Calculated properties

* mercury(II) molybdate (HgMoO₄) (C2/c, no. 15), uniaxial strain ε = +1.6% along [100]: PBEsol lowest optical phonon at the zone centre (negative if imaginary) 61.34 cm⁻¹, mean electronic relative permittivity 5.628, long-wavelength refractive index (mean over directions) 2.372
* Na₂NiO₂ (R3̄m, no. 166): r²SCAN net moment 0.31 μB per atom
* B19 MoIr (Pmma), -2% uniaxial strain along [001]: MACE-MPA-0 (machine-learned potential) (remark: without LO-TO splitting) top optical phonon 202 cm⁻¹
* rock-salt NaBr (Fm-3m), +1% uniaxial strain along [110]: HSE06@PBE calculated band gap 5.26 eV [observed: unstrained NaBr (Fm-3m): band gap = 7.1 eV]
* YTiAg₄ (Cmmm, no. 65), at the lattice parameters of YScAg₄: HSE06 calculated band gap 0.00 eV
* ordered Ga₀.₂₅In₀.₇₅Sb₀.₇₅As₀.₂₅ (Pmm2, no. 25): vdW-DF3-opt1 volume 31.6 Å³ per atom
* ReO3-type aluminum fluoride: DD-r2SCANH calculated band gap 14.73 eV [observed: AlF3 (R-3c): band gap = 11.0 eV (approximate value)]
* AlGa₃N₃Sb (Cm, no. 8): optB88-vdW (remark: doubtful: it includes the strain energy of another functional's geometry) energy of formation -0.27 eV per atom
* Ta₂V₄CN₂ (C2, no. 5): r2SCAN+SOC energy of formation -0.89 eV per atom
* Pd₂SiGe₂ (Cm, no. 8): PET-OMat-S (machine-learned potential) lowest optical phonon at the zone centre (negative if imaginary) 41.81 cm⁻¹
* TiSnTe₄ (I4̄, no. 82): PBEsol bulk modulus 17 GPa
* Cs2Li2MgZnS4 (C222): PBE0 bulk modulus 29 GPa
* SrCuO₆I (P312, no. 149): optB88-vdW+U mean electron mass 2.22 electron masses
* Mn₂OsSn (F4̄3m, no. 216): PET-OMat-S (machine-learned potential) lowest optical phonon at the zone centre (negative if imaginary) 148.3 cm⁻¹
* Al₆PAs₄Sb (P3m1, no. 156): r²SCAN density 3.619 g/cm³, mean distance to the nearest neighbour 2.459 Å, lattice constant a 4.037 Å, lattice constant c 19.97 Å, mean distance from the Al site to its 4 nearest neighbours 2.482 Å
* WMoRu2 (P4/mmm): LDA energy of formation 0.06 eV per atom
* Al₅C₃N (P6₃mc, no. 186), biaxial ε_∥ = +2%, (0001) plane: r²SCAN calculated smallest direct gap 1.884 eV
* ordered SrCd₂Al₀.₅In₀.₅Si (C2, no. 5): HSE06 calculated band gap 0.00 eV
* SnSi3 (P3m1), -3% uniaxial strain along [0001], other dimensions held: r²SCAN mean distance to the nearest neighbour 2.393 Å, shortest distance from Si to its first shell of neighbours 2.322 Å, longest distance from Si to its first shell of neighbours 2.551 Å
* magnesium acetylide (MgC₂) (P4₂/mnm, no. 136): HSE06 calculated band gap 3.69 eV
* In₂AlP₃ (P3̄m1, no. 164), biaxial ε_∥ = -2%, (0001) plane: HSE06 density of states within about 0.2 eV of the Fermi level 0.374 states/eV per atom
* AgCuGa₂O₄ (P6̄m2, no. 187), biaxial ε_∥ = -1.2%, (0001) plane: r²SCAN energy relative to the unstrained cell 3.370 meV/atom, mean in-plane stress, positive in tension -4.030 GPa
* BaGe2O3 (Imma): PBEsol energy of formation -1.87 eV per atom
* Al₂B₄As₅P (Cm, no. 8): PET-OMat-S (machine-learned potential) bulk modulus 96 GPa
* ordered YZn₂Al₁.₅Ga₀.₅ (C222, no. 21): PBEsol bulk modulus 89 GPa
* half-Heusler VCoGe: CAM-B3LYP calculated band gap 4.11 eV
* CsK₃BeBi₂ (R3m, no. 160): r²SCAN calculated band gap 1.01 eV
* HfSSe (P3m1, no. 156), at 1 GPa: rVV10 (remark: without LO-TO splitting) top optical phonon 314 cm⁻¹
* ordered Ga₀.₂₅Al₀.₇₅P₀.₇₅Sb₀.₂₅ (Amm2, no. 38): r²SCAN hole mass (harmonic mean over directions) 0.216 m_e
* alpha-cadmium diphosphide, biaxial ε_∥ = -2.4%, (001) plane: HSE06 calculated smallest direct gap 2.314 eV, energy relative to the unstrained cell 9.286 meV/atom, mean in-plane stress, positive in tension -2.685 GPa [observed: unstrained CdP2 (P43212): band gap = 2.02 eV (single crystal, 293 K)]
* ZrNiGe (P4/nmm, no. 129): OFR2 energy of formation -0.79 eV per atom
* ScPtAl (P-62m): BEEF-vdW energy of formation -1.07 eV per atom